| formula | symmetry | case | observed | functional | remark | result |
|---|---|---|---|---|---|---|
| AuCu3-type ScIn3 | Pm-3m | - | - | DFT-PBE | doubtful | density of states within about 0.2 eV of the Fermi energy 0.515 states/eV per atom; average Fermi velocity 5.756 10⁵ m/s |
| BaSrHfTiO6 | Pmm2 | - | - | DFT-HSE06 | - | theoretical lowest direct bandgap 4.154 eV |
| Ir6Pt | R-3m | -0.5% uniaxial strain along [0001] | - | DFT-PBE | - | lattice parameter a 2.748 Å; cell length c 46.85 Å; mass per unit volume 21.92 g cm⁻³; mean NN distance 2.715 Å; shortest bond length from Pt to its first coordination sphere 2.748 Å; longest Pt–neighbour distance in the first coordination sphere 2.786 Å |
| WRuSi | P-62m | - | - | PET-OMat-S (machine-learned potential) | - | min. optical phonon freq. at Γ (imag. as negative) 88.66 cm^-1 |
| Hf5CN4 | R-3m | under biaxial strain of -2.4% in the (0001) plane | - | DFT-PBE | - | lattice parameter a 3.147 Å; cell length c 40.22 Å; mass per unit volume 13.87 g cm⁻³; mean NN distance 2.247 Å; shortest bond length from Hf to its first coordination sphere 2.244 Å; longest Hf–neighbour distance in the first coordination sphere 2.295 Å |
| BaAu5 | P6/mmm | uniaxial strain ∥ [1-100]: +1.5% | - | PBEsol+SOC | doubtful: the k-mesh, or the interpolation on it, may be too coarse | density of states within about 0.2 eV of the Fermi energy 0.452 states/eV per atom |
| ordered Ge0.125Si0.875 | P-43m | under biaxial strain of -0.75% in the (001) plane | - | Tersoff (force field) | - | V/N 20.2 Å³ per atom |
| AgAlC2O6 | R-3 | - | - | DFT (LDA) | doubtful | average electron effective mass 1.28 mₑ |
| GeBiSbS4 | - | sheet | - | PET-OMAD-S (machine-learned potential) | - | formation energy -0.27 eV atom⁻¹ |
| Mg3Hg3S5Se | P3m1 | - | - | revPBE | - | average electron effective mass 0.10 mₑ |
| PbGe3Te4 | Pm | - | - | r2SCAN+rVV10 | doubtful: the gap is so narrow that the bands may be inverted | hole effective mass (harmonic mean over directions) 0.215 mₑ |
| ordered Mg0.5Zn0.5O | R-3m | - | - | r2SCAN+D4 | doubtful: it includes the strain energy of another functional's geometry | formation energy -2.35 eV atom⁻¹ |
| InGaAlP3 | Imm2 | under biaxial strain of +1% in the (001) plane | - | DFT-PBEsol | - | lattice parameter a 3.986 Å; lattice parameter b 3.993 Å; cell length c 16.65 Å; mass per unit volume 3.816 g cm⁻³; mean NN distance 2.406 Å; shortest bond length from Ga to its first coordination sphere 2.382 Å |
| InGaAl4N6 | Cm | -2.25% uniaxial strain along [100] | - | DFT-r2SCAN | - | theoretical band gap Eg 2.97 eV |
| PdReTe4 | P-3m1 | - | - | SevenNet-0 (machine-learned potential) | doubtful: it includes the strain energy of another functional's geometry | formation energy -0.15 eV atom⁻¹ |
| zinc telluride | - | ε = +3% along [110], all other strain components zero | - | DFT-PBE | - | E_strained − E_unstrained 5.728 meV/atom; stress along the uniaxial loading direction (positive for tension) 2.141 GPa |
| NbMoS4 | - | 2D form, uniaxial strain of +2% in the sheet plane, transverse to the shortest primitive vector | - | DFT-r2SCAN | - | density of states within about 0.2 eV of the Fermi energy 0.434 states/eV per atom |
| rubidium auride | Pm-3m | under biaxial strain of +1.5% in the (001) plane | - | DFT-PBE | - | mean electronic dielectric constant ε∞ 5.164 |
| SrCaHf2O6 | P4/mmm | - | - | MACE-MPA-0 (machine-learned potential) | - | min. optical phonon freq. at Γ (imag. as negative) -134.6 cm^-1 |
| CdHg3SeTe3 | P4/mmm | - | - | PET-OMat-S (machine-learned potential) | without LO-TO splitting | maximum zone-center phonon frequency (no LO-TO splitting) 120 cm^-1 |
| lithium chloride | P63/mmc | - | LiCl (Fm-3m): volume = 17.00 Å³/atom (diffraction) | DFT-r2SCAN | - | V/N 17.5 Å³ per atom |
| Cd3InAlO6 | R3m | on the lattice of Zn3InAlO6 | - | DFT-PBEsol | - | theoretical band gap Eg 0.32 eV |
| RbAlSiO4 | P63 | constrained to the KAlSiO4 lattice | - | mBJ | doubtful | hole effective mass (harmonic mean over directions) 2.485 mₑ |
| La4Fe3Sn8 | Pmm2 | - | - | DFT-PBE | - | formation energy -0.44 eV atom⁻¹ |